MACE-MPA-0 (machine-learned potential) predicts that Pd2AgS3 (P-3m1) has a bulk modulus B_0 of 54 GPa.

LAK predicts that CaCoGe2Mn (I-4m2) has a density of states within about 0.2 eV of the Fermi energy of 0.546 states/eV per atom and a DOS spin polarization near E_F of -18.06 %.

DFT (PBEsol) predicts that KLiS (P4/nmm) (on the lattice of RbLiS) has a ⟨d_NN⟩ of 2.785 Å and an average K-site bond length (14 nearest neighbors) of 3.491 Å.

hybrid DFT (HSE06) predicts that TiAl2 (Cmmm) (remark: without LO-TO splitting) has a highest-frequency Γ mode without LO–TO splitting of 356 1/cm.

PET-OMAD-S (machine-learned potential) gives AgBa2Cu3O4 (C2/m) (-1% uniaxial strain along [010]) an average volume per atom of 16.6 Å^3/atom.

DFT (PBEsol) predicts that AuPt2Ti3 (P4/mmm) has an average volume per atom of 15.7 Å^3/atom.

DFT (LDA) gives Cu2I4Zn (I-42m) (remark: without LO-TO splitting) a highest-frequency Γ mode without LO–TO splitting of 184 1/cm.

DFT (PBEsol) gives Ag3O4Sb (P-43n) (+2% uniaxial strain along [110], other dimensions held) a density of states within about 0.4 eV of the Fermi energy of 0.345 states/eV per atom, a strain-induced change in total energy of 0.782 meV per atom and a uniaxial stress (tension positive) of 1.217 GPa.

N12 predicts that MgFe2O3 (C2/m) (remark: not the ground state) has a net spin moment of 0.00 μB per atom.

PET-OMAD-S (machine-learned potential) predicts that CSi3 (Cm) has an average volume per atom of 14.4 Å^3/atom.

DFT (PBEsol) predicts that GeHg2Te4 (I-42m) has a lowest Γ-point phonon frequency excluding acoustic modes (imaginary reported as negative) of 35.27 1/cm.

rVV10 predicts that AuO4Sb (C2/c) has an average volume per atom of 17.0 Å^3/atom.

SevenNet-0 (machine-learned potential) predicts that GeNiTi (P-6m2) has a formation enthalpy of -0.64 eV/atom.

DFT (r2SCAN) predicts that C2GeSc6Si (Fm-3m) (-1.6% biaxial strain in the (001) plane) has a ρ of 3.885 g/cc, a ⟨d_NN⟩ of 2.367 Å, a shortest Si–neighbor distance in the first coordination shell of 3.079 Å, a longest Si–neighbour distance in the first coordination sphere of 3.112 Å and an ε_⊥ (normal to the (001) plane) of 0.467 %.

DFT (r2SCAN) gives CsO4Rb3 (C2) an avg. distance from Cs to its 6 NNs of 2.948 Å and an avg. distance from Rb to its 6 NNs of 2.868 Å.

DFT (LDA) predicts that AlC2GaTi6 (Fm-3m) has a formation enthalpy of -0.66 eV/atom.

rSCAN gives Al3AsGa3Sb5 (P3m1) a m_e* of 0.14 m₀.

BLYP predicts that CrNiSe2 (P-31m) (remark: not the ground state) has a density of states within about 0.4 eV of the Fermi energy of 0.671 states/eV per atom, a DOS spin polarization near E_F of 20.75 % and a highest spin moment of any atom of 3.187 μ_B.

HSEsol predicts that Cd3MgO4 (Pmmm) has a theoretical energy gap of 1.29 eV.

hybrid DFT (HSE06) predicts that AlBN2 (Pmn21) has a theoretical energy gap of 5.72 eV.

TM predicts that Ti3GaAl2 (Cmmm) has a theoretical energy gap of 0.00 eV.

PET-OMat-S (machine-learned potential) predicts that CsF5K2Rb2 (C2/m) (-3% uniaxial strain along [001]) has a strain-induced change in total energy of 1.910 meV per atom and a uniaxial stress (tension positive) of -0.837 GPa.

DFT (PBEsol) gives AuMgSe4Zn2 (I-42m) (+1.2% biaxial strain in the (001) plane) a density of states within about 0.2 eV of the Fermi energy of 0.619 states/eV per atom, a strain-induced change in total energy of 1.032 meV per atom and an average of the two in-plane principal stresses (tension taken as positive) of 0.509 GPa.

r2SCAN+D3(BJ)-ATM gives Cu2In (Cmcm) (+0.5% biaxial strain in the (001) plane) an average volume per atom of 14.8 Å^3/atom.

SCAN gives delta-GaSe (P6_3mc) (+1% uniaxial strain along [11-20]) a theoretical energy gap of 1.27 eV. When GaSe (P63mc) is measured, the band gap is 3.5 eV (film, 1 layer, 77 K, scanning tunnelling spectroscopy).

hybrid DFT (HSE06) gives Ta2Ti3Zn (Cmmm) (remark: doubtful: it includes the strain energy of another functional's geometry) a formation enthalpy of 0.04 eV/atom.

DFT (r2SCAN) gives BGa4P4Sb (R3m) (at 9 GPa) a theoretical energy gap of 0.00 eV.

DFT (r2SCAN) predicts that Al2GaSb3 (I-4m2) has an average volume per atom of 29.3 Å^3/atom.

PBEsol+DMFT gives Ni2Si2Y (I4/mmm) a max. long-lived d moment (PM state) of 0.079 μ_B, a max. instantaneous d moment of 0.985 μ_B and a quasiparticle mass renormalization of 1.175.

HSE12s gives AlCu3Ni2 (P6/mmm) a Voigt–Reuss–Hill shear modulus of 50.27 GPa, a Young's modulus E in the Hill approximation of 133.9 GPa, a C11 of 207.6 GPa, a C12 of 121.2 GPa, a C13 of 71.56 GPa and a C33 of 246.8 GPa.

r2SCAN+rVV10 predicts that AlB2N3 (Cm) (-1% uniaxial strain along [100]) has a longest Al–neighbour distance in the first coordination sphere of 1.910 Å and a mean transverse normal strain of 0.069 %.

PET-OMat-S (machine-learned potential) gives Ag2HgSe2SnTe2 (Fmm2) a Voigt–Reuss–Hill shear modulus of 13.05 GPa, a Young's modulus E in the Hill approximation of 35.18 GPa, a polycrystalline Poisson's ratio ν (Hill average) of 0.348, a polycrystalline longitudinal sound velocity of 3.019 km/s, a transverse sound velocity v_t of the polycrystalline aggregate of 1.457 km/s and a Debye temperature from elastic wave velocities of 153.5 K.